First-principles data

At the PBE+SOC level, hexagonal ZnTe (P63mc) shows a cell volume per atom of 29 Å³/atom. In the lab, ZnTe (P63mc) shows a volume of 27.59 Å³/atom (diffraction).
At the PET-MAD-S 1.6 (machine-learned potential) level, Mg2MoAs2F (P-6m2) shows a min. optical phonon freq. at Γ (imag. as negative) of 82.73 1/cm.
At the DFT-PBEsol level, Mn2FeSSe2 (P3m1) shows a density of electronic states g(E) within roughly 0.2 eV on either side of the Fermi level of 0.628 states/eV per atom, a spin polarisation of the electronic states near the Fermi level of -7.79 % and a largest single-site spin moment (m_max) of 3.687 μ_B.
At the PET-OMat-S (machine-learned potential) level, Hf3TaC4 (R-3m) (remark: without LO-TO splitting) shows a maximum zone-center phonon frequency (no LO-TO splitting) of 696 1/cm.
At the DFT-PBEsol level, Ga2O3 (Pbcn) (+2.4% biaxial strain in the (001) plane) shows a cell volume per atom of 10 Å³/atom. Experimentally, unstrained Ga2O3 (C2/m) has a volume of 10.44 Å³/atom (273 K, diffraction).
At the HSE06@PBE level, a sheet of SnO (+3% uniaxial strain along a shortest lattice vector) shows a valence band maximum below the vacuum level of 6.1 eV.
According to rev-vdW-DF2, CdI2-type HfSe2 has a calculated bandgap of 0.5 eV. Experiment gives it a band gap of 1.1 eV.
According to DFT (r2SCAN), PtFeCo (I4mm) has a density of electronic states g(E) within roughly 0.2 eV on either side of the Fermi level of 0.593 states/eV per atom, an average vF of 4.465 10⁵ m/s, a spin polarisation of the electronic states near the Fermi level of -54.78 % and a largest single-site spin moment (m_max) of 3.108 μ_B.
According to DFT-PBEsol, Ti2Si3C3Sn2 (P3m1) has a formation energy per atom of 0.3 eV/atom.
At the PBEsol+D3 level, CaZn3Te4 (Amm2) shows a calculated bandgap of 1.0 eV.
At the DFT-PBE level, K2NaCl3 (P-3m1) (-2.4% biaxial strain in the (0001) plane) (remark: without LO-TO splitting) shows a maximum zone-center phonon frequency (no LO-TO splitting) of 206 1/cm.
According to DFT-PBE, NaCuCdTe2 (P-4m2) has an electron band mass of 0.06 m0.
According to DFT-PBEsol, Sc2AlN3 (Immm) (+0.5% biaxial strain in the (001) plane) has a harmonic average of the effective mass of holes over crystal directions of 0.405 m0, an E(ε) − E(0) of 0.800 meV atom⁻¹ and a mean in-plane stress σ∥ (positive = tensile) of 2.499 GPa.
At the DFT-PBEsol level, Ni2Ge3 (P-3m1) shows a density of electronic states g(E) within roughly 0.2 eV on either side of the Fermi level of 0.510 states/eV per atom, a Drude ħω_p (rms average over x, y and z) of 5.687 eV, a bare in-plane plasma frequency ωp,ab of 5.405 eV, a c-axis Drude plasma frequency of 6.212 eV, an orientationally averaged ρλ figure of merit of 9.898 10⁻¹⁶ Ω m² and an ab-plane ρ × λ of 10.89 10⁻¹⁶ Ω m².
At the DFT-PBEsol level, GeSi2O6 (C2) (-1.2% uniaxial strain along [001]) shows an E(ε) − E(0) of 0.582 meV atom⁻¹ and a uniaxial stress (tension positive) of -1.136 GPa.
At the PET-OMat-S (machine-learned potential) level, rock-salt ZnO (Fm-3m) shows a longitudinal sound speed in the polycrystalline material of 5.971 km/s, a transverse acoustic velocity vT in polycrystalline form of 2.928 km/s and a θD from elastic constants of 451.1 K. In experiments on ZnO (P63mc), the transverse speed of sound is 2.86 km/s (298 K) and the Debye temperature is 416 K. In experiments on ZnO (hexagonal, point group 6mm, P63mc), the longitudinal speed of sound is 6.4 km/s (single crystal, extensional mode).
According to MS2, Li3Cl2F (I4/mmm) has a cell volume per atom of 15 Å³/atom.
At the PET-OMat-S (machine-learned potential) level, CrFePt2P2 (P-62m) (remark: without LO-TO splitting) shows a maximum zone-center phonon frequency (no LO-TO splitting) of 411 1/cm.
According to SevenNet-l3i5 (machine-learned potential), FeCoNiSi6 (Imm2) has a min. optical phonon freq. at Γ (imag. as negative) of 109.7 1/cm.
At the DFT (LDA) level, Al2SeS (R3m) shows a harmonic average of the effective mass of holes over crystal directions of 0.459 m0.
At the PET-OMat-S (machine-learned potential) level, Pb2Hf2N3F3 (Pmmm) (at 12 GPa) shows a cell volume per atom of 14 Å³/atom.
At the DFT-PBE level, TaGe (P63/mmc) shows a volumetric mass density of 9.474 g/cc, an average nearest-neighbor distance ⟨dNN⟩ of 2.556 Å, an a of 4.480 Å, a c of 5.113 Å and a Ta-site bond length averaged over the 4 nearest neighbours of 2.572 Å.
According to PET-OMat-S (machine-learned potential), CoAg (P63/mmc) has a GH of 43.50 GPa, a Young's modulus (Voigt–Reuss–Hill average) of 117.2 GPa, a C11 of 208.2 GPa, a C12 of 122.3 GPa, a C13 of 72.18 GPa and a C33 of 201.5 GPa.
According to LDA+U, H4MnO2Br2 (C2/m) (remark: not the ground state) has a largest single-site spin moment (m_max) of 4.489 μ_B.